How well do first-principles methods describe Pr2Co6Al19 (C2/m)?

Volume. Experiment gives 15.78 Å³/atom (diffraction). Calculations give 15.49 Å³/atom with r2SCAN.